Task: estimate the r²SCAN result for a S-for-N substitution (SN) (next to 4 Sc) in ordered Sc0.5Al0.5N (#160) (1 in 16).
Answer: net spin magnetic moment per cell 1 μ_B and largest local spin magnetic moment μ_spin 0.106 μ_B

Task: estimate the HSEsol result for a (11-20)-oriented Pb2SnS2Te surface (#164) (8.5 Å film).
Answer: CBM depth below vacuum 3.3 eV

Q: What does r²SCAN give for TaNb5C6 (#164)?
A: The cell parameter a is 3.168 angstrom and the unit cell dimension c is 15.50 angstrom.

Q: What does PBEsol+DMFT give for Tl2MnCl2Br4 (I4/mmm)?
A: The largest paramagnetic-state d-shell local moment at long times is 3.327 μ_B and the instantaneous d-shell moment (maximum over sites) is 3.535 μ_B.

Q: What does HSE06 give for a (010)-oriented ordered Cs0.5K0.5C surface (#62) (11.7 Å film)?
A: The CBM depth below vacuum is 0.7 eV.

Task: estimate the r²SCAN result for an isolated sheet of VSe2.
Answer: valence band maximum below the vacuum level 5.8 eV

Q: What does HSE06 give for a thin film exposing the (100) face of Mn2Hg5 (about 10 Å thick, with Au for the outermost Hg)?
A: The magnetic moment per atom is 1.3 Bohr magnetons per atom.

Q: What does HSE06 give for NbRh (#11) (remark: doubtful: it includes the strain energy of another functional's geometry)?
A: The ΔE_f is -0.6 eV/atom.

Task: estimate the r²SCAN result for a Nb-for-Ca substitution (NbCa) in CaF2 (#225) (1 in 8) (remark: doubtful: the run may have ended in a false, metastable or unconverged electronic or spin state).
Answer: substitutional energy 7.2 eV

Q: What does r²SCAN give for Bi substituting for Ge (next to 2 Ge, 5 Hf and 4 Mo) in Hf5Mo5Ge6 (P321) (1 in 12)?
A: The substitutional energy is 2.5 eV.

Task: estimate the r²SCAN result for ZrMnRh2 (#225).
Answer: electronic density of states near the Fermi level (within about 0.2 eV) 0.300 states/eV per atom, avg. Fermi velocity v_F 4.625 10⁵ m/s, spin polarization near E_F 1.31 % and largest local spin magnetic moment μ_spin 4.067 μ_B

Q: What does PBEsol give for MnFe2Pt2Ni5 (#123)?
A: The electronic density of states near the Fermi level (within about 0.4 eV) is 1.279 states/eV per atom, the spin polarization near E_F is -23.91 % and the largest local spin magnetic moment μ_spin is 3.112 μ_B.

Q: What does RS-DDH give for MgAgCl3 (#148)?
A: The calculated width of the largest electronic gap close to E_F is 5.728 eV and the calculated gap between the highest occupied and lowest unoccupied levels is 5.728 eV.

Q: What does HSE06 give for SrCu (P63/mmc) (remark: doubtful)?
A: The electronic density of states near the Fermi level (within about 0.4 eV) is 0.453 states/eV per atom.

Q: What does r2SCAN+D3(BJ) give for a neutral La interstitial in La2RhBi4 (P-4m2) (28-atom cell, from the pure elements)?
A: The defect formation enthalpy ΔH_f is -0.6 eV.

Q: What does HSE06 give for CuFeSb (P4/nmm)?
A: The calculated VBM–CBM gap is 0.0 eV.

Q: What does r²SCAN give for a (0001)-oriented Mg2PtSn surface (#194) (12.6 Å film)?
A: The mean nearest-neighbour distance is 2.715 angstrom, the height difference between the highest and lowest nuclei in the film is 11.20 angstrom and the minimum atomic pair distance r_min is 2.663 angstrom.

Task: estimate the LDA result for a Hf-for-Y substitution (HfY) in MgYRh (#157) (1 in 9) (remark: doubtful: it includes the strain energy of another functional's geometry).
Answer: substitutional energy 0.6 eV

Q: What does RPA@r2SCAN give for ordered Sn0.125Ge0.625Si0.25 (#82)?
A: The ΔE_f is 0.0 eV/atom.

Task: estimate the HISS result for a (10-11)-oriented PdAu2Zn2 surface (#166) (10.8 Å film).
Answer: electronic density of states near the Fermi level (within about 0.2 eV) 0.148 states/eV per atom

Task: estimate the PBEsol result for a Si-for-As substitution (SiAs) in zinc-blende InAs (1 in 16).
Answer: substitutional energy 1.4 eV

Q: What does HSE06 give for a (10-11)-oriented Ta7Rh6 surface (#166) (13.3 Å film) (remark: doubtful: it includes the strain energy of another functional's geometry)?
A: The surface energy per unit area is 2.8 J m⁻².

Q: What does MACE-MPA-0 (machine-learned potential) give for CaZrSiGeO7 (#1)?
A: The ΔE_f is -2.9 eV/atom.

Task: estimate the r²SCAN result for a (11-20)-oriented Ga4BAs3Sb2 surface (#160) (4.0 Å film).
Answer: CBM depth below vacuum 3.8 eV

Q: What does PBEsol give for Cs2UO2Cl4 (#12)?
A: The cell parameter a is 11.87 angstrom, the b is 7.606 angstrom, the unit cell dimension c is 5.814 angstrom and the conventional unit cell angle β is 101.0 degrees.
In the lab, it shows a = 11.929, b = 7.704, c = 5.816 Å (X-ray diffraction, on the paper's own axes).

Q: What does r²SCAN give for a Zn-for-Ga substitution (ZnGa) in La6AuGa (#12) (1 in 4) (remark: doubtful: the cells may differ in a second way, such as a distortion that only some of them made, so their differences needn't come from the stated change)?
A: The substitutional energy is 0.7 eV.

Task: estimate the r²SCAN result for a Cr-for-Co substitution (CrCo) in Co3Si (#194) (1 in 18) (remark: doubtful: the cells may be in different spin or electronic states, so their differences needn't come from the stated change).
Answer: cell parameter a 4.935 angstrom, unit cell dimension c 4.065 angstrom, average distance from the dopant site to its 12 nearest neighbors 2.498 angstrom and volume change per atom 5.518 %

Q: What does r2SCAN+SOC give for a neutral Pd-on-Sb antisite defect (PdSb) (site 2 of 3) in Sr2CaPd3Sb4 (#115) (30-atom cell, from the pure elements) (remark: doubtful: it includes the strain energy of another functional's geometry)?
A: The defect formation enthalpy ΔH_f is 0.4 eV.

Task: estimate the MS1 result for Rb3NbS2Te2 (Fmm2).
Answer: ΔE_f -1.1 eV/atom

Task: estimate the PBEsol result for UIr2Si2 (#129) (remark: not the ground state).
Answer: cell parameter a 4.058 angstrom, unit cell dimension c 9.807 angstrom, crystallographic density D_x 13.96 g/cc, mean nearest-neighbour distance 2.512 angstrom and minimum atomic pair distance r_min 2.333 angstrom
Experiment gives it a = 4.085, c = 9.835 Å (CaBe2Ge2 type).

Task: estimate the r²SCAN result for a neutral Ge vacancy defect (VGe) (site 4 of 5) in ordered Ge1.25Si1.75C (#1) (32-atom cell).
Answer: electronic density of states near the Fermi level (within about 0.4 eV) 0.148 states/eV per atom

Q: What does r²SCAN give for S substituting for C in CaMo2Ge2C (P4/mmm) (1 in 4)?
A: The electronic density of states near the Fermi level (within about 0.4 eV) is 0.458 states/eV per atom.